NaCl-type tin monoselenide, initial structure: rock salt
functional: rev-vdW-DF2
bulk modulus B0: 52 GPa
measured: SnSe (Pnma): bulk modulus = 31 GPa (isothermal)

In3GaAl2As6 (Cm)
functional: SevenNet-l3i5 (machine-learned potential)
remark: without LO-TO splitting
highest optical phonon frequency at Γ: 331 1/cm